Simulation summary

BiSeCl [P21/m] was studied in LDA, where its volume per atom equals 28 Å3/atom.
Hf$_3$Ru$_4$N$_7$ [C2/m, monoclinic] was studied in r²SCAN, where its volume per atom equals 11 Å3/atom.
Within PET-OMat-S (machine-learned potential), ZnY$_2$Pd$_3$ [P4/mmm, tetragonal] (-1% biaxial strain in the (001) plane) is found to have a volume per atom of 19 Å3/atom.
Within r²SCAN, Mo$_6$Al$_7$ [R$\bar{3}$m, rhombohedral] (-1% uniaxial strain along [0001]) is found to have a volume per atom of 15 Å3/atom.
CO$_2$ [Pa$\bar{3}$, cubic] was studied in HSE06+D3 (remark: doubtful: two programs disagree under rVV10), where its volume per atom equals 15 Å3/atom. In experiments on CO2 (Pa-3), the volume is 14.82 Å³/atom (150 K, diffraction).
Within SevenNet-0 (machine-learned potential), TiNiCo6 [I4/mmm] is found to have a volume per atom of 11 Å3/atom.
ErAgTe$_2$ [P$\bar{4}$2$_1$m, tetragonal] (at 2 GPa) was studied in PBEsol, where its volume per atom equals 27 Å3/atom.
Within r²SCAN, TaTi [P4/nmm, tetragonal] (-1.5% biaxial strain in the (100) plane) is found to have a volume per atom of 17 Å3/atom.
Within r²SCAN, SrAg$_2$Ga$_3$ [P6/mmm, hexagonal] is found to have a volume per atom of 20 Å3/atom.
Within r²SCAN, HfTi$_3$SiC$_2$ [Cmcm, orthorhombic] is found to have a volume per atom of 13 Å3/atom.
CHN5O3 [Cc] was studied in rVV10, where its volume per atom equals 11 Å3/atom. As measured, it has a volume of 11.22 Å³/atom (173 K, diffraction).
Within MACE-MPA-0 (machine-learned potential), Fe$_3$Pt$_2$Ni [C2/m, monoclinic] (at 6 GPa) is found to have a volume per atom of 13 Å3/atom.
SnGePb$_4$ [Cm, monoclinic] was studied in r²SCAN, where its volume per atom equals 37 Å3/atom.
SrAuP [I$\bar{4}$m2, tetragonal] was studied in PBEsol, where its volume per atom equals 23 Å3/atom.
Be$_3$Hg$_3$SeTe$_5$ [P3m1, trigonal] (-1% uniaxial strain along [0001]) was studied in r²SCAN, where its volume per atom equals 28 Å3/atom.
Within PBEsol, Zr4Mo7Ge6 [Im-3m] is found to have a volume per atom of 17 Å3/atom.
Within r2SCAN+rVV10, PtPd2Te3Se3 [R3] is found to have a volume per atom of 22 Å3/atom.
ZnPbP$_2$ [Aem2, orthorhombic] was studied in PET-OMat-S (machine-learned potential), where its volume per atom equals 25 Å3/atom.
Sr4Rh2Au2CN [I4/mmm] was studied in MACE-MPA-0 (machine-learned potential), where its volume per atom equals 23 Å3/atom.
RbTaH$_6$ [Pmmm, orthorhombic] (at 2.5 GPa) was studied in rVV10, where its volume per atom equals 11 Å3/atom.
Within PET-OMat-S (machine-learned potential), CrRuIrGa [R3m, rhombohedral] is found to have a volume per atom of 14 Å3/atom.
In$_2$SiO [I$\bar{4}$2d, tetragonal] was studied in r²SCAN, where its volume per atom equals 21 Å3/atom.
Within r²SCAN, HfPdPtAl [F-43m] is found to have a volume per atom of 16 Å3/atom.
MgZnPb$_2$P$_4$O$_{16}$ [C2/m, monoclinic] was studied in r²SCAN, where its volume per atom equals 12 Å3/atom.
Within BEEF-vdW, N [C2/c, monoclinic] (at 4 GPa) is found to have a volume per atom of 16 Å3/atom.
Within PBEsol, Rh$_4$AuMg$_3$ [I4$_1$/amd, tetragonal] (at 10 GPa) is found to have a volume per atom of 14 Å3/atom.
Within r²SCAN, CoPdS2 [P-6m2] is found to have a volume per atom of 15 Å3/atom.
La$_2$Pt$_2$Pd$_2$P$_3$ [I$\bar{4}$m2, tetragonal] was studied in HSE06, where its volume per atom equals 19 Å3/atom.
Within PBEsol, Mg$_3$RuPd$_2$Pb$_3$ [P$\bar{6}$2m, hexagonal] is found to have a volume per atom of 20 Å3/atom.
Within r²SCAN, La$_2$AsN [P4/mmm, tetragonal] is found to have a volume per atom of 25 Å3/atom.
AgCa$_2$GaTe$_4$ [I$\bar{4}$2m, tetragonal] was studied in SevenNet-0 (machine-learned potential), where its volume per atom equals 38 Å3/atom.
Within r²SCAN, GeSe [P6$_3$/mmc, hexagonal] (at 1 GPa) is found to have a volume per atom of 22 Å3/atom. Experiment gives GeSe (Pnma) at ambient pressure a volume of 22.91 Å³/atom (diffraction).